HfKPtTe$_3$ [P2$_1$/m] by r2SCAN => formation energy -0.91 eV per atom
BaAu5 [P6/mmm] by r2SCAN => atomic volume 22.2 A^3/atom [lab value: volume 21.23 Å³/atom (diffraction)]
CsF$_6$NaSn$_2$ [P6$_3$mc] by r2SCAN => B$_0$ 8 GPa
CoGeMnRh [F$\bar{4}$3m] by PBE => net spin moment 1.25 μB/atom [lab value: saturation moment per atom 1.225 μB (LiMgPdSn-type (Y-type) cubic Heusler, 5 K, vibrating sample magnetometry up to 50 kOe)]